tetragonal AgO: theory against experiment

Lattice constant a: calculated: DFT-PBEsol 6.754 Å; DFT-r2SCAN 6.828 Å | experiment: 6.833 Å (diffraction)
Volume: calculated: PET-OMat-S (machine-learned potential) 13.99 Å³/atom; DFT-r2SCAN 13.44 Å³/atom; PET-OMAD-S+D3(BJ) (machine-learned potential) 12.65 Å³/atom; PET-OMAD-S (machine-learned potential) 13.22 Å³/atom; DFT-PBEsol 13.16 Å³/atom; LAK 14.27 Å³/atom; DFT-PBE 14.15 Å³/atom | experiment: 13.31 Å³/atom (diffraction)
Lattice constant c: calculated: DFT-r2SCAN 9.225 Å; DFT-PBEsol 9.233 Å | experiment: 9.122 Å (diffraction)